Q: What does DFT (PBEsol) give for the CdCoF4(010) surface (Cmmm, #65) (t_film = 13.9 Å)?
A: The calculated Eg is 0.00 eV.

Task: estimate the HSE06 hybrid DFT result for CuScW2O8 (C2/c).
Answer: calculated Eg 1.71 eV

Q: What does HSE06@PBE give for AlB3N4 (P63mc)?
A: The calculated Eg is 6.39 eV.

Measurements on Li3Sb (hexagonal, P63/mmc) find a band gap of 1.0 eV (n-type).
Q: What does LAK give for Li3Sb (Immm, #71)?
A: The calculated Eg is 1.17 eV.

Experiment gives Mg0.5Zn0.5O (alloy) a band gap of 4.5 eV (film).
Task: estimate the PBE+D4 result for MgZnO2 (P-4m2).
Answer: calculated Eg 1.79 eV

Q: What does HSE06@PBE give for YGaIn4N6 (P-3m1, #164)?
A: The calculated Eg is 1.52 eV.

Task: estimate the PBE+D3 result for a sheet of ordered InSe0.5S0.5 (R3m, #160) (2 ML).
Answer: calculated Eg 1.19 eV

Task: estimate the GW (G₀W₀@PBE) result for CaHfS3 (R32).
Answer: calculated Eg 2.81 eV

Task: estimate the HSE06@PBE result for Al2Ga2P2AsSb (Cm, #8).
Answer: calculated Eg 1.24 eV

Task: estimate the DFT (PBEsol) result for ordered ZnS0.5Se0.5 (Cm, #8).
Answer: calculated Eg 1.22 eV

Task: estimate the HSE06 hybrid DFT result for Hg6MgZnS6Se2 (Cm, #8).
Answer: calculated Eg 1.00 eV

Task: estimate the DFT (PBE) result for the KAgTe(100) surface (P4/nmm, #129) (t_film = 14.2 Å).
Answer: calculated Eg 0.89 eV

Experiment gives bulk SiO2 (phase not stated) a band gap of 9.0 eV (300 K).
Q: What does HSE06@PBE give for the (001) surface of moganite (SiO2) (t_film = 13.7 Å)?
A: The calculated Eg is 3.94 eV.

Task: estimate the DFT (PBEsol) result for NaAg3F4 (Pm-3m, #221).
Answer: calculated Eg 0.00 eV

Task: estimate the rVV10 result for a sheet of GeBiInTe4 (R3m, #160) (1-layer-thick film).
Answer: calculated Eg 0.41 eV

Experimentally, bulk NbS2 (P63/mmc) has a band gap of 0 eV (a metal, no gap).
Q: What does rVV10 give for a sheet of 3R-NbS2 (R3m, #160) (3 ML)?
A: The calculated Eg is 0.00 eV.